{"compound": "Ga₃ZnHf₃", "space_group": "C2/m", "method": "r²SCAN", "unit-cell parameter a [Å]": 10.08, "lattice parameter b [Å]": 3.960, "cell parameter along the c axis [Å]": 13.11, "ρ_calc [g/cm³]": 10.87, "average nearest-neighbor distance [Å]": 2.588, "lattice parameter β (conventional cell) [degrees]": 109.0}
{"compound": "Ti₂HfGeO₈", "space_group": "Cm", "system": "substitutional Zr on the Ti site (5-fold site), 1 in 6", "method": "HSE06", "unit-cell parameter a [Å]": 12.35, "lattice parameter b [Å]": 3.785, "cell parameter along the c axis [Å]": 6.640, "doped-site bond distance d_avg, averaged over the 5 nearest neighbours [Å]": 2.050, "relative change in mean atomic volume [%]": 1.833}
{"compound": "Cu₅Pt₂Mn", "space_group": "Pbam", "method": "r²SCAN", "unit-cell parameter a [Å]": 5.267, "lattice parameter b [Å]": 10.53, "cell parameter along the c axis [Å]": 3.709}
{"compound": "Sr3Au2Rh2Ge4", "space_group": "C2/m", "method": "r²SCAN", "unit-cell parameter a [Å]": 6.127, "lattice parameter b [Å]": 25.65, "cell parameter along the c axis [Å]": 4.314}
{"compound": "Al₆MoNb", "space_group": "C2/m", "system": "substitutional Zr on the Nb site, 1 in 4", "method": "r²SCAN", "unit-cell parameter a [Å]": 9.275, "lattice parameter b [Å]": 3.894, "cell parameter along the c axis [Å]": 7.518, "doped-site bond distance d_avg, averaged over the 12 nearest neighbours [Å]": 2.840, "relative change in mean atomic volume [%]": 1.014}
{"compound": "PbTl₂I₄", "space_group": "C2/m", "method": "PBEsol", "unit-cell parameter a [Å]": 15.54, "lattice parameter b [Å]": 4.645, "cell parameter along the c axis [Å]": 9.321, "ρ_calc [g/cm³]": 6.260, "average nearest-neighbor distance [Å]": 3.241, "lattice parameter β (conventional cell) [degrees]": 117.7}
{"compound": "Mo₂VO₈", "space_group": "P3̄m1", "method": "r2SCAN+rVV10", "unit-cell parameter a [Å]": 5.581, "cell parameter along the c axis [Å]": 5.867, "ρ_calc [g/cm³]": 3.890, "average nearest-neighbor distance [Å]": 1.770, "average nearest-neighbor distance around Mo (CN = 4) [Å]": 1.769}
{"compound": "potassium niobate", "space_group": "Amm2", "method": "r²SCAN", "unit-cell parameter a [Å]": 3.966, "lattice parameter b [Å]": 5.716, "cell parameter along the c axis [Å]": 5.742, "expt.": "a = 3.971, b = 5.693, c = 5.713 Å (orthorhombic perovskite, ceramic, 300 K, Amm2 setting, X-ray diffraction, on the paper's own axes)"}
{"compound": "AlFe₂W", "space_group": "P4/mmm", "system": "substitutional Sn on the Al site, 1 in 8", "method": "PBEsol", "remark": "doubtful: the cells may be in different spin or electronic states, so their differences needn't come from the stated change", "unit-cell parameter a [Å]": 2.924, "cell parameter along the c axis [Å]": 5.817, "doped-site bond distance d_avg, averaged over the 8 nearest neighbours [Å]": 2.581, "relative change in mean atomic volume [%]": 2.823}
{"compound": "Pb₂MgS₂Se", "space_group": "P3m1", "method": "HSE06", "unit-cell parameter a [Å]": 4.080, "cell parameter along the c axis [Å]": 10.18, "ρ_calc [g/cm³]": 6.579, "average nearest-neighbor distance [Å]": 2.836, "shortest interatomic distance [Å]": 2.688}
{"compound": "silver(I) arsenate", "space_group": "R3c", "system": "substitutional P on the O site (1-fold site), 1 in 16", "method": "r²SCAN", "unit-cell parameter a [Å]": 8.671, "cell parameter along the c axis [Å]": 10.93, "mean separation between the doped site and its nearest neighbour (NN) [Å]": 2.274, "relative change in mean atomic volume [%]": 2.510}
{"compound": "ScIr6Si4", "space_group": "P-6m2", "system": "Bi substituting for Si (6-fold site), 1 in 12", "method": "r²SCAN", "unit-cell parameter a [Å]": 7.058, "cell parameter along the c axis [Å]": 3.786, "doped-site bond distance d_avg, averaged over the 6 nearest neighbours [Å]": 2.653, "relative change in mean atomic volume [%]": 3.061}
{"compound": "AgNiCo₂", "space_group": "P4mm", "method": "PBEsol", "unit-cell parameter a [Å]": 2.594, "cell parameter along the c axis [Å]": 7.114, "ρ_calc [g/cm³]": 9.865, "average nearest-neighbor distance [Å]": 2.449, "shortest interatomic distance [Å]": 2.384}
{"compound": "Na2MnTeO6", "space_group": "R3", "system": "F substituting for O (3-fold site), 1 in 24", "method": "r²SCAN", "unit-cell parameter a [Å]": 5.155, "cell parameter along the c axis [Å]": 15.80, "relative change in mean atomic volume [%]": 1.330}
{"compound": "Au₄PdY", "space_group": "R3m", "system": "substitutional Cd on the Au site (6-fold site), 6.25% Cd", "method": "r²SCAN", "unit-cell parameter a [Å]": 5.479, "cell parameter along the c axis [Å]": 13.26, "doped-site bond distance d_avg, averaged over the 6 nearest neighbours [Å]": 2.717, "relative change in mean atomic volume [%]": 0.557}
{"compound": "Mo₃NbS₄Se₄", "space_group": "P6̄m2", "method": "r2SCAN+D3(BJ)", "unit-cell parameter a [Å]": 3.272, "cell parameter along the c axis [Å]": 25.18}
{"compound": "ZrBa₂S₂Te₂", "space_group": "I4/mmm", "method": "HSE06", "unit-cell parameter a [Å]": 5.028, "cell parameter along the c axis [Å]": 17.48, "ρ_calc [g/cm³]": 5.148, "average nearest-neighbor distance [Å]": 2.885, "average nearest-neighbor distance around Ba (CN = 9) [Å]": 3.509}
{"compound": "In3GaAs3Sb", "space_group": "Pmm2", "system": "Si substituting for As (next to 2 Ga and 2 In), 1 in 12", "method": "r²SCAN", "unit-cell parameter a [Å]": 4.292, "lattice parameter b [Å]": 8.649, "cell parameter along the c axis [Å]": 6.111, "doped-site bond distance d_avg, averaged over the 4 nearest neighbours [Å]": 2.505, "relative change in mean atomic volume [%]": -0.505}
{"compound": "PtSTe", "space_group": "Pm", "method": "r2SCAN+D3(BJ)", "unit-cell parameter a [Å]": 6.555, "lattice parameter b [Å]": 3.786, "cell parameter along the c axis [Å]": 10.57}
{"compound": "Sn₂PbSSe₂", "space_group": "Fmmm", "method": "PBEsol", "unit-cell parameter a [Å]": 5.934, "lattice parameter b [Å]": 5.935, "cell parameter along the c axis [Å]": 17.82, "ρ_calc [g/cm³]": 6.716, "average nearest-neighbor distance [Å]": 2.938, "average nearest-neighbor distance around S (CN = 6) [Å]": 2.947}
{"compound": "Al₅Ag₂Sr", "space_group": "Immm", "method": "r²SCAN", "unit-cell parameter a [Å]": 4.177, "lattice parameter b [Å]": 7.498, "cell parameter along the c axis [Å]": 10.12}
{"compound": "ferroelectric LiTaO3", "space_group": "R3c", "system": "B substituting for Li, 1 in 8", "method": "r²SCAN", "unit-cell parameter a [Å]": 5.077, "cell parameter along the c axis [Å]": 13.97, "doped-site bond distance d_avg, averaged over the 6 nearest neighbours [Å]": 2.155, "relative change in mean atomic volume [%]": -1.055}
{"compound": "BiIn₂LaTe₄", "space_group": "P2/m", "system": "substitutional Ti on the Bi site, 1 in 4", "method": "r²SCAN", "unit-cell parameter a [Å]": 7.866, "lattice parameter b [Å]": 4.551, "cell parameter along the c axis [Å]": 8.291, "doped-site bond distance d_avg, averaged over the 6 nearest neighbours [Å]": 2.933, "relative change in mean atomic volume [%]": -1.980}
{"compound": "Nb3Te", "space_group": "Pm-3n", "method": "r²SCAN", "unit-cell parameter a [Å]": 5.269, "expt.": "a = 5.261 Å"}
{"compound": "Cu₄PdTa", "space_group": "F4̄3m", "method": "r²SCAN", "unit-cell parameter a [Å]": 6.746}
{"compound": "La₂SrO₄", "space_group": "Fd3̄m", "method": "r²SCAN", "unit-cell parameter a [Å]": 10.32}
{"compound": "LaGaSbBi", "space_group": "C222₁", "system": "substitutional Te on the Sb site, 25% Te", "method": "r²SCAN", "unit-cell parameter a [Å]": 4.471, "lattice parameter b [Å]": 23.21, "cell parameter along the c axis [Å]": 4.511, "doped-site bond distance d_avg, averaged over the 2 nearest neighbours [Å]": 2.957, "relative change in mean atomic volume [%]": 0.470}
{"compound": "Ga₅Mn₆", "space_group": "P6₃/mmc", "method": "r²SCAN", "unit-cell parameter a [Å]": 8.388, "cell parameter along the c axis [Å]": 5.357}
{"compound": "VIr6Rh", "space_group": "P4/mmm", "method": "r²SCAN", "unit-cell parameter a [Å]": 3.820, "cell parameter along the c axis [Å]": 7.650}
{"compound": "NiFeLa₂Ge₄", "space_group": "Amm2", "method": "r²SCAN", "unit-cell parameter a [Å]": 4.261, "lattice parameter b [Å]": 4.419, "cell parameter along the c axis [Å]": 16.90}
{"compound": "beta-zirconium monosilicide", "space_group": "Cmcm", "system": "substitutional Mn on the Si site, 1 in 12", "method": "r²SCAN", "unit-cell parameter a [Å]": 3.774, "lattice parameter b [Å]": 9.992, "cell parameter along the c axis [Å]": 3.782, "doped-site bond distance d_avg, averaged over the 9 nearest neighbours [Å]": 2.737, "relative change in mean atomic volume [%]": 1.192}
{"compound": "Zr₃Hf₂C₂N₃", "space_group": "I4/mmm", "method": "r²SCAN", "unit-cell parameter a [Å]": 3.259, "cell parameter along the c axis [Å]": 23.06, "ρ_calc [g/cm³]": 9.451, "average nearest-neighbor distance [Å]": 2.292, "shortest interatomic distance [Å]": 2.285}